compound & space group & experimental value & functional & remark & formation energy per atom [eV atom⁻¹] \\
\hline
In4Sb3PS4 & Cm & - & PET-OMat-S (machine-learned potential) & doubtful: it relaxed to a cell whose proportions differ from the given one's by over 8% & -0.31 \\
orthorhombic Pt$_{3}$Al & Cmmm, orthorhombic & Pt3Al (P4/mbm): formation enthalpy -280 kJ/mol (quoted from the de Boer 1988 and Pretorius 1991 compilations) & HSE06 & doubtful: it includes the strain energy of another functional's geometry & -0.73 \\
Zn6Si2NF & Fm-3m & - & LAK & doubtful: it includes the strain energy of another functional's geometry & 0.19 \\
orthorhombic LaCoIn$_{4}$ & Cmcm, orthorhombic & - & LDA & doubtful: it includes the strain energy of another functional's geometry & -0.37 \\